{"compound": "NbAgO3", "space_group": "Pm-3m", "method": "r2SCAN", "electron band mass [m₀]": 0.44}
{"compound": "AlRb2B3O7", "space_group": "P21/c", "method": "r2SCAN", "formation enthalpy [eV/atom]": -2.66}
{"compound": "BeLiP", "space_group": "P4/nmm", "method": "HSE06", "average volume per atom [Å^3/atom]": 12.9, "expt.": "volume = 13.15 Å³/atom (diffraction)"}
{"compound": "RhLa2N3", "space_group": "Immm", "method": "PBE", "theoretical electronic band gap [eV]": 0.00}
{"compound": "galena (PbS)", "space_group": "Fm-3m", "method": "r2SCAN", "magnetization M [μB/atom]": 0.00}
{"compound": "MgTl2Cl2", "space_group": "R-3m", "method": "r2SCAN, from the optical spectrum", "plasma frequency of the Drude term [eV]": 4.93}
{"compound": "Ir3NiLi3Si", "space_group": "R-3m", "method": "r2SCAN", "ω_max(Γ) without LO-TO splitting [1/cm]": 556, "lowest optical phonon frequency [1/cm]": -38}
{"compound": "AlTaO4", "space_group": "P21/c", "system": "temperature: 300", "method": "Boltzmann equation in PET-MAD, on a structure that the potential relaxed and DFT didn't", "Tr(κL)/3 at 300 K (BTE, ML interatomic potential) [W m⁻¹ K⁻¹]": 9.00, "phonon thermal conductivity in the direction of highest conductivity at 300 K from Boltzmann transport calculations with an ML potential [W m⁻¹ K⁻¹]": 11.82, "MLIP-BTE phonon thermal conductivity at 300 K, minimised over all directions [W m⁻¹ K⁻¹]": 7.20, "max-to-min anisotropy ratio of the phonon thermal conductivity at 300 K from BTE calculations with a machine-learned force field": 1.64, "average isotopically pure lattice thermal conductivity at 300 K (BTE, machine-learning potential) [W m⁻¹ K⁻¹]": 9.00, "average phonon linewidth-to-frequency ratio at 300 K from the Boltzmann transport equation with a machine-learned interatomic potential [%]": 2.9, "expt.": "AlTaO4 (C2/m): thermal conductivity = 3.9 W/(m K) (polycrystal, 94.5% dense, 298 K, laser flash with DSC heat capacity)"}
{"compound": "WOCl3", "space_group": "Imm2", "method": "r2SCAN+D4", "calculated density [g/cc]": 4.45, "energy relative to the most stable decomposition products [meV per atom]": -6}
{"compound": "Be3CuTiSc", "space_group": "R3m", "method": "r2SCAN", "magnetization M [μB/atom]": 0.00}
{"compound": "Na2Sr2Hg", "space_group": "I4/mmm", "method": "PBEsol", "average volume per atom [Å^3/atom]": 36.7}
{"compound": "ordered K0.5Na0.5AlTe2", "space_group": "P4/mcc", "method": "r2SCAN, of the electrons alone, at long wavelengths", "birefringence Δn": 0.291, "optical refractive index": 2.481}